Ag2SnCl6 (space group R-3) by r²SCAN+rVV10 → V/N 24 Å^3/atom
NSF₃ (space group Pnma) by HSE06+D3 → V/N 16 Å^3/atom
Ti3CSe (space group Cmcm) by PBEsol → V/N 13 Å^3/atom
ordered Ba₀.₂Sr₀.₄Ca₀.₄F₂ (space group I4/mmm) by r²SCAN → V/N 16 Å^3/atom
HgZn2Te3 (space group Cmc21) by r²SCAN+rVV10 → V/N 30 Å^3/atom
HfW₂ (space group I4/mmm) by r²SCAN → V/N 18 Å^3/atom; vs lab value: HfW2 (Fd-3m): volume = 18.08 Å³/atom (diffraction)
BaAg₂Mn(AsO₄)₂ (space group P3̄) by r²SCAN+rVV10 → V/N 14 Å^3/atom
Zr₃₀(CN₂)N₃₄ (space group Cm), without spin polarization by r²SCAN → V/N 13 Å^3/atom
CsAgTe₃ (space group C2/c) by r²SCAN → V/N 39 Å^3/atom
Mg₄Au₃Ge (space group P4/mmm) by r²SCAN → V/N 18 Å^3/atom
Ag₂SiS₃ (space group P2₁/c) by r²SCAN+rVV10 → V/N 21 Å^3/atom
Ho5Tl4 (space group P63/mcm) by PBEsol → V/N 26 Å^3/atom
TlCu₂TaS₄ (space group Ama2) by r²SCAN → V/N 24 Å^3/atom; vs lab value: volume = 23.07 Å³/atom (diffraction)
Sr₇CdTi₆Ir₂O₂₄ (space group P2) by HSE06 → V/N 12 Å^3/atom
Ba₃SrRu₂O₉ (space group C2/c) by r²SCAN+rVV10 → V/N 15 Å^3/atom
Ca2CrO4 (space group Pna21) by r²SCAN+U → V/N 13 Å^3/atom
Tl2SnSeS2 (space group C2/m) by r²SCAN → V/N 29 Å^3/atom
TlCu4Se3 (space group P4/mmm) by r²SCAN+rVV10 → V/N 19 Å^3/atom
Bi₂O₂(SO₃) (space group Pc) by r²SCAN+rVV10 → V/N 15 Å^3/atom
Hf2Ag (space group I4/mmm) by r²SCAN → V/N 20 Å^3/atom
BeGeAs₂ (space group I4̄2d) by HSE06 → V/N 20 Å^3/atom
Ir4Ge5 (space group P-4c2) by r²SCAN → V/N 16 Å^3/atom
Bi4Te5S (space group C2/m) by r²SCAN+rVV10 → V/N 34 Å^3/atom
(NSeS)(NS₂)₇(AsF₆)₈ (space group Cm) by rev-vdW-DF2 → V/N 16 Å^3/atom
Ba₂Rh₃ (space group Cmce) by r²SCAN → V/N 24 Å^3/atom
Ba2AuBi (space group Fm-3m) by r²SCAN → V/N 36 Å^3/atom
InV2O6 (space group C2/m) by r²SCAN+rVV10 → V/N 11 Å^3/atom
Lu₂ZrO₅ (space group P1̄) by HSEsol → V/N 13 Å^3/atom
LaPdSb2 (space group P4/nmm) by r²SCAN → V/N 26 Å^3/atom
Zr₂Co (space group I4/mcm) by PBEsol → V/N 18 Å^3/atom; vs lab value: volume = 18.62 Å³/atom (diffraction)
In4AsP3 (space group Amm2) by r²SCAN+rVV10 → V/N 26 Å^3/atom
anti-Ruddlesden-Popper Ba₄Bi₂O by r²SCAN+rVV10 → V/N 37 Å^3/atom